{"formula": "rutile SnO2 (110)", "case": "outermost layer O, subsurface Sn2O2, from the bulk band edges", "xc": "DFT-r2SCAN", "ionization energy [eV]": 8.26, "experiment": "SnO2 (rutile, P42/mnm): ionisation energy = 8.5 eV"}